compound	space group	system	theory	volume [Å^3/atom]	experiment
akimotoite (MgSiO3)	R-3	+3% biaxial strain in the (0001) plane	PET-OMat-S (machine-learned potential)	9.5	unstrained MgSiO3 (R-3): volume = 8.75 Å³/atom (diffraction)